Calculated properties

Experiment gives HfSiO4 (amorphous) a band gap of 6.0 eV. HfSiO4 [P63mc] was studied in PBE (remark: doubtful), where its computed bandgap energy equals 4.79 eV. In experiments on PbZrO3 (Pbam), the volume is 14.25 Å³/atom (300 K, diffraction). cubic PbZrO3 [Pm-3m] was studied in CHGNet 0.3.0 (machine-learned potential), where its V/N equals 14.9 Å³ per atom. Within r2SCAN, LiV2O4 [Fd-3m] is found to have a net magnetization of 0.43 Bohr magnetons per atom. HfZrSiPd [No. 6] was studied in r2SCAN, where its ρ equals 9.186 g/cm³, its mean NN distance equals 2.639 angstrom, its lattice parameter a equals 5.240 angstrom, its unit-cell parameter b equals 3.884 angstrom, its lattice parameter c equals 7.554 angstrom and its ∠(a, c) of the conventional cell equals 108.1 °. Experimentally, BiNbO4 (P-1) has a volume of 13.55 Å³/atom (diffraction). BiNbO4 [P-1] was studied in MACE-MPA-0+D3(BJ) (machine-learned potential), where its V/N equals 13.8 Å³ per atom. Within MS2, TiCr4C5 [No. 166] is found to have a computed bandgap energy of 0.00 eV. CdZnO2 [Cm] (+0.5% uniaxial strain along [010]) was studied in PBE, where its E_strained − E_unstrained equals 0.075 meV per atom and its uniaxial stress σ (positive in tension) equals 0.393 GPa. Within r2SCAN, actinium nitride [No. 186] (+1.5% biaxial (0001) strain at constant perpendicular cell length) (remark: without LO-TO splitting) is found to have a highest phonon wavenumber at q = 0 (without LO–TO splitting) of 378 cm^-1. bismuth scandate [No. 156] (with the lattice vectors of LuScO3) was studied in PET-OMat-S (machine-learned potential), where its G_Hill equals 41.20 GPa, its modulus of elasticity (Hill average) equals 116.6 GPa, its stiffness matrix element C11 equals 282.4 GPa, its stiffness matrix element C12 equals 241.9 GPa, its stiffness matrix element C13 equals 197.9 GPa and its stiffness matrix element C33 equals 246.1 GPa. Al2NP [No. 160] ((0001)-plane biaxial strain: +1.5%) was studied in optB86b-vdW, where its V/N equals 15.5 Å³ per atom. Within revTPSS, CdGeS2 [No. 140] ((001)-plane biaxial strain: +2.4%) (remark: doubtful: it includes the strain energy of another functional's geometry) is found to have an E_strained − E_unstrained of -0.274 meV per atom. Ti5SiC6 [P31m] was studied in LDA, where its V/N equals 11.3 Å³ per atom. A sheet of AgBP2S6 (in-plane strain: +1.5%, biaxial) was studied in PBEsol, where its average electron effective mass equals 0.65 mₑ. Within PBE, NaY3S3TeSe [No. 174] is found to have a computed smallest direct gap of 1.417 eV. Co2YSi2 [I4/mmm] was studied in PBE, where its product of resistivity and electron mean free path along the c direction equals 10.99 10⁻¹⁶ Ω m². RuTi [No. 221] (with the lattice vectors of RuAl) was studied in PBEsol, where its DOS near E_F (about ±0.2 eV) equals 0.244 states/eV per atom and its mean carrier speed at the Fermi energy equals 8.019 10⁵ m/s. Experimentally, Al2O3 (corundum, R-3c) has a density of 4 g/cm³ (298 K). alumina [No. 166] was studied in PBE, where its ρ equals 1.372 g/cm³, its mean NN distance equals 1.689 angstrom, its lattice parameter a equals 5.850 angstrom and its average of the 3 shortest interatomic distances from the Al site equals 1.689 angstrom. InCu7O4 [C2/m] (+0.75% biaxial strain in the (001) plane) was studied in MACE-MPA-0 (machine-learned potential), where its E_strained − E_unstrained equals 0.228 meV per atom and its mean in-plane stress (negative in compression) equals 0.335 GPa. zinc indium selenide [No. 39] (+2.4% biaxial (001) strain at constant perpendicular cell length) was studied in SCAN, where its average electron effective mass equals 0.14 mₑ. Within LDA, rubidium iron molybdate [No. 164] (uniaxially strained by +3% along [1-100]) is found to have a mean lateral strain ε_lat of -1.080 %. tantalum disilicide [No. 191] was studied in PBEsol (remark: doubtful), where its DOS near E_F (about ±0.2 eV) equals 0.396 states/eV per atom and its mean carrier speed at the Fermi energy equals 9.070 10⁵ m/s. Within HSE06@PBE, spinel germanium nitride is found to have a computed bandgap energy of 3.35 eV. YYbAl2O6 [No. 164] (+3.6% shear, axes [1-100] and [0001]) was studied in PBEsol (remark: 4f levels left out), where its directionally averaged hole effective mass (harmonic mean) equals 1.152 mₑ, its E_strained − E_unstrained equals 6.228 meV per atom and its σ_shear equals 4.836 GPa. Within PBE, HfZr2TiO8 [No. 65] is found to have a V/N of 12.4 Å³ per atom. Na3CuI4 [No. 215] was studied in PW91, where its average electron effective mass equals 0.30 mₑ. BaGd [No. 221] ((001)-plane biaxial strain: +2%) was studied in r2SCAN (remark: doubtful), where its DOS near E_F (about ±0.2 eV) equals 1.091 states/eV per atom and its spin polarisation of the electronic states near the Fermi level equals 9.46 %. Within LDA, BaSrHf2O6 [No. 38] ((001)-plane biaxial strain: -1%) is found to have a lattice parameter a of 8.097 angstrom, a unit-cell parameter b of 5.726 angstrom, a lattice parameter c of 5.825 angstrom, a ρ of 8.335 g/cm³, a mean NN distance of 2.191 angstrom and a shortest Sr nearest-neighbour distance of 2.834 angstrom. Au3In3N2As2 [P4mm] was studied in PBE, where its DOS near E_F (about ±0.2 eV) equals 0.407 states/eV per atom. Mo4HgPb [No. 12] was studied in vdW-DF-C09, where its enthalpy of formation equals 0.36 eV per atom. Within PBEsol, Pb3SnO [No. 221] is found to have a V/N of 25.0 Å³ per atom. Within WC, TaMoRe2 [No. 10] is found to have a DOS near E_F (about ±0.2 eV) of 0.792 states/eV per atom and a mean carrier speed at the Fermi energy of 5.348 10⁵ m/s. Within SevenNet-0 (machine-learned potential), Pt3NiGe2Si2 [Pm] is found to have a V/N of 15.3 Å³ per atom.